Formula; Space group; Case; Functional; Remark; Result; expt.
MoPd4; No. 87; (001) biaxial strain, ε∥ = +3%, ε⊥ = 0; r2SCAN meta-GGA; -; theoretical band gap 0.00 eV; -
Cu3ClI2; No. 44; -; GGA-PBEsol; -; "density 5.575 g/cm³; mean distance to the nearest neighbour 2.408 Å; lattice constant a 4.096 Å; lattice constant b 12.28 Å; lattice constant c 5.683 Å"; -
H6NiO3F3; R3m; -; GGA-PBEsol; doubtful; volume 8.1 Å³ per atom; -
SnSeTe; -; sheet; SCAN; -; theoretical band gap 0.00 eV; -
Zn2VSe4; No. 82; biaxially strained by -1.2% in the (001) plane; GGA-PBEsol; -; volume 22.9 Å³ per atom; -
Pt4CoCuAl6; No. 139; biaxially strained by +1% in the (001) plane; GGA-PBEsol; -; volume 13.7 Å³ per atom; -
RbAuH2S2; No. 6; -; GGA-PBEsol; doubtful; hole mass (harmonic mean over directions) 0.283 m_e; -
Sc2MnZrO6; R3; -; r2SCAN meta-GGA; -; net magnetic moment 0.50 μB per atom; -
stannite Cu2MnSnS4; I-42m; -1% uniaxial strain along [001]; GGA-PBEsol; -; "density of states within about 0.2 eV of the Fermi level 0.158 states/eV per atom; spin polarisation near the Fermi level 26.39 %; largest spin moment on one atom 3.982 μB; energy relative to the unstrained cell 0.296 meV/atom; uniaxial stress, positive in tension -0.440 GPa"; unstrained Cu2MnSnS4 (I-42m): ordered moment 4.28 μB (single crystal, for Mn, 2 K, single-crystal neutron diffraction)
PbCdSn2Se4; No. 67; -; HSE06 hybrid DFT; -; theoretical band gap 0.00 eV; -
VTe2; R3m; at 0.5 GPa; r2SCAN+D3(BJ); -; theoretical band gap 0.00 eV; -
RbMgSb; No. 129; -; HSE06 hybrid DFT; -; "lattice constant a 4.884 Å; lattice constant c 8.594 Å; density 3.750 g/cm³; mean distance to the nearest neighbour 3.195 Å"; -
ordered Zr5Mo0.5W0.5; No. 2; -; OFR2; -; density of states within about 0.4 eV of the Fermi level 1.332 states/eV per atom; -
Ca2Cu2ZnO2S2; No. 139; biaxially strained by +1.5% in the (100) plane; SevenNet-l3i5+D3(BJ) (machine-learned potential); -; "energy relative to the unstrained cell 3.275 meV/atom; mean in-plane stress, positive in tension 2.399 GPa"; -
Mn5CuGa4; No. 123; -; GGA-PBEsol; -; formation energy 0.01 eV per atom; -
Co3Pd2Fe3; No. 156; -; MACE-MPA-0 (machine-learned potential); -; bulk modulus 155 GPa; -
PbMn2F6; P-31m; -; PBEsol+DMFT; -; "largest lasting moment of a d shell in the paramagnet 4.913 μB; largest instantaneous moment of a d shell 4.921 μB"; -
HfZrN2; C2/m; +1% biaxial strain in the (001) plane, other dimensions held; GGA-PBEsol; -; "density of states within about 0.4 eV of the Fermi level 0.315 states/eV per atom; energy relative to the unstrained cell 4.407 meV/atom; mean in-plane stress, positive in tension 6.243 GPa"; -
Sc2CoNiZn2; No. 12; -; TPSS; -; density of states within about 0.4 eV of the Fermi level 0.771 states/eV per atom; -
C4H4N6S2; No. 15; at a pressure of 4 GPa; HSE06+D3(BJ); -; theoretical band gap 4.80 eV; -
Cs2KVI6; No. 225; -; MS2; -; net magnetic moment 0.20 μB per atom; -
ordered CuGa0.5Al0.5O2; No. 164; biaxially strained by +1.6% in the (0001) plane; DFT-LDA; -; mean electron effective mass 0.55 electron masses; -
Mg2Fe3Al; No. 166; -; DFT-LDA; -; theoretical band gap 0.00 eV; -
Mn14CrCo; No. 123; at a pressure of 4 GPa; r2SCAN meta-GGA; -; volume 10.3 Å³ per atom; -